DFT results

| compound | symmetry | case | theory | remark | result | experiment |
|---|---|---|---|---|---|---|
| V$_{15}$Ru | Pm$\bar{3}$m | neutral vanadium vacancy (site 2 of 4), supercell size: 32 atoms, chemical potential limit: Ru-rich | PET-OMat-S (machine-learned potential) | - | formation energy E$_f$ 2.2 eV | - |
| K$_2$MgZrSe$_4$ | P2/m | - | PBEsol0 | - | computed band-gap energy 2.3 eV | - |
| ordered Hg$_{0.2}$Zn$_{0.8}$S$_{0.2}$Te$_{0.8}$ | Cm | - | Stillinger-Weber (force field) | - | volume per atom 27 Å³ per atom | - |
| Ti$_4$WGe$_3$ | I4/mcm | - | PBEsol | - | elastic constant C$_{33}$ 316.3 GPa; elastic constant C$_{44}$ 51.44 GPa; isotropic Poisson ratio (VRH) 0.284; longitudinal sound velocity v$_l$ (polycrystalline) 5.902 km s⁻¹; polycrystalline shear wave velocity 3.242 km s⁻¹; θ$_D$ from elastic constants 432.6 K | - |
| α-uranic oxide | P$\bar{3}$m1 | (10$\bar{1}$0) slab, 13.0 Å thick film | r2SCAN+D3(BJ) | - | conduction band minimum below the vacuum level 5.6 eV | - |
| Nb$_2$VNi | Ama2 | - | SevenNet-0 (machine-learned potential) | - | bulk modulus K 192 GPa | - |
| BiSb$_3$Se$_4$Te$_2$ | Cm | two-dimensional crystal, 1L | LDA | doubtful: it includes the strain energy of another functional's geometry | E$_f$ -0.1 eV atom⁻¹ | - |
| vacancy-ordered double perovskite cesium hexachlorotellurate(IV) | - | (111) slab, 6.0 Å thick film | PBEsol | - | surface energy σ 0.1 J m-2 | - |
| YGaI$_4$ | C2/m | - | rVV10 | - | shear modulus (VRH average) 8.18 GPa; Young's modulus E in the Hill approximation 20.84 GPa; isotropic Poisson ratio (VRH) 0.273 | - |
| ZrNiBi | F-43m | - | HSE06 | - | electronic DOS in a window of about ±0.2 eV centered on the Fermi energy 0.469 states/eV per atom; Fermi velocity averaged over the Fermi surface 6.156 10⁵ m/s | - |
| TiMnPtAl | F$\bar{4}$3m | substitutional Co impurity at the Pt site, 1 of 8 replaced | r2SCAN+rVV10 | - | M$_{tot}$ per cell 5 Bohr magnetons; maximum atom-resolved spin moment 4.058 Bohr magnetons | - |
| ordered GaSe$_{0.75}$S$_{0.25}$ | Cm | - | r2SCAN+D4 | - | reciprocal of the direction-averaged inverse hole effective mass 0.360 mₑ | - |
| YHfCu4 | P4/mmm | - | PBEsol | - | bulk modulus K 117 GPa | - |
| PtNiCu$_3$ | Imm2 | (010) slab, 7.0 Å thick film | r²SCAN | - | electronic DOS in a window of about ±0.2 eV centered on the Fermi energy 0.816 states/eV per atom | - |
| Zn$_2$Si$_{33}$C$_{35}$ | P1 | intermediate pair configuration | optPBE-vdW | doubtful: it includes the strain energy of another functional's geometry | pair interaction energy (negative = attractive) -0.202 eV | - |
| CuSiO3 | Pmma | Pt substituting for Cu, 1 in 6 | PBEsol+SOC | not the ground state | M$_{tot}$ per cell 4.977 Bohr magnetons; maximum atom-resolved spin moment 0.633 Bohr magnetons; largest orbital moment magnitude on any atom 0.083 Bohr magnetons | - |
| LiNd$_2$O$_3$H | Immm | - | SCAN+rVV10 | - | computed band-gap energy 1.8 eV | - |
| PdAu$_2$ | R$\bar{3}$m | - | PBEsol | - | electronic DOS in a window of about ±0.2 eV centered on the Fermi energy 0.435 states/eV per atom | - |
| Ni2Cu7 | P-62m | - | optB86b-vdW | - | electronic DOS in a window of about ±0.4 eV centered on the Fermi energy 0.656 states/eV per atom | - |
| Ba$_3$Y$_4$O$_9$ | R3 | - | HSE06 | - | computed width of the largest electronic gap close to E$_F$ 4.943 eV; computed ε(lowest unoccupied) − ε(highest occupied) 4.943 eV | band gap = 5.59 eV (powder, diffuse reflectance) |
| ordered Mg$_{0.5}$Zn$_{0.5}$Se$_{0.25}$Te$_{0.75}$ | Pm | substitutional As impurity at the Se site, 1 of 4 replaced | HSE06 | - | computed width of the largest electronic gap close to E$_F$ 1.685 eV; computed ε(lowest unoccupied) − ε(highest occupied) 0.000 eV | - |
| SnSiGe2 | Pmc21 | (010) surface, 7.1 Å film, hydrogen-capped | HSE06 | doubtful: it includes the strain energy of another functional's geometry | γ (relative to bulk and molecular H$_2$) 0.335 J m-2 | - |
| MgIn$_2$ | P$\bar{6}$2m | - | SG4 | doubtful: it includes the strain energy of another functional's geometry | E$_f$ 0.0 eV atom⁻¹ | - |
| Sr3TaNbO8 | R3m | - | AM05 | - | computed band-gap energy 4.3 eV | - |